InAlSb2 (space group P3m1) by PET-OMAD-S (machine-learned potential) => volume 31.7 Å3/atom
RuPt (space group P-6m2), at 8 GPa by PET-MAD-S 1.6 (machine-learned potential) => volume 14.0 Å3/atom
InGaPSb (space group P3m1) by PET-OMat-S (machine-learned potential) => volume 28.2 Å3/atom
ScK₃F₂Cl₄ (space group I4/mmm) by PBE => volume 37.3 Å3/atom
In3PAs2 (space group I-4m2), +3% biaxial strain in the (001) plane by LDA => volume 27.0 Å3/atom
SnMgGe₂Sb₄ (space group Cm), -1.5% [010] uniaxial strain by PBE => volume 27.5 Å3/atom
B2NAs (space group P3m1) by PBEsol => volume 9.7 Å3/atom
LiHgAs3O6 (space group R3) by MACE-MPA-0 (machine-learned potential) => volume 19.7 Å3/atom
ordered SnS₁.₇₅Te₀.₂₅ (space group P3m1) by r2SCAN+D3(BJ) => volume 24.1 Å3/atom
ordered Sn₀.₅Si₁.₅GeC (space group R3m) by GFN1-xTB (tight binding) => volume 16.6 Å3/atom
BiAuAsCl (space group R3m) by SevenNet-0+D3(BJ) (machine-learned potential) => volume 29.0 Å3/atom
Ir3MgN (space group Pm-3m) by PBE => volume 13.8 Å3/atom
yavapaiite-type BaGeP₂O₈ (space group C2/m), -2% [100] uniaxial strain by PBEsol => volume 12.9 Å3/atom; vs experimental value: unstrained BaGeP2O8 (C2/m): volume 12.95 Å³/atom (293 K, diffraction)
ordered Hf₀.₇₅Zr₀.₂₅SiS (space group I4mm) by r2SCAN => volume 16.8 Å3/atom
copper by GFN1-xTB (tight binding) => volume 14.0 Å3/atom; vs experimental value: volume 11.50 Å³/atom (diffraction)
gold(I) chloride (space group I4₁/amd) by MACE-MPA-0 (machine-learned potential) => volume 29.3 Å3/atom
Ga2Al2SbAs3 (space group Amm2), -0.75% uniaxial strain along [010] by GFN1-xTB (tight binding) => volume 23.8 Å3/atom
Ga2TeSe (space group P-6m2), -3% uniaxial strain along [1-100] by PBE+D3(BJ) => volume 26.8 Å3/atom
Sb₂Te (space group P4/nmm) by PBE+D3(BJ) => volume 27.8 Å3/atom
PtAu (space group P4/mmm), -1% biaxial strain in the (110) plane by PET-OMAD-S (machine-learned potential) => volume 15.8 Å3/atom
fluorite cadmium fluoride (space group Fm3̄m) by r2SCAN+D3(BJ) => volume 12.8 Å3/atom; vs experimental value: volume 13.03 Å³/atom (diffraction)
SnZrHf₂O₈ (space group P4̄2m) by PBE => volume 11.3 Å3/atom
ScAgNa₂F₆ (space group Fm3̄m) by PET-MAD-S 1.6 (machine-learned potential) => volume 16.1 Å3/atom
InBN2 (space group P3m1) by PBE => volume 10.7 Å3/atom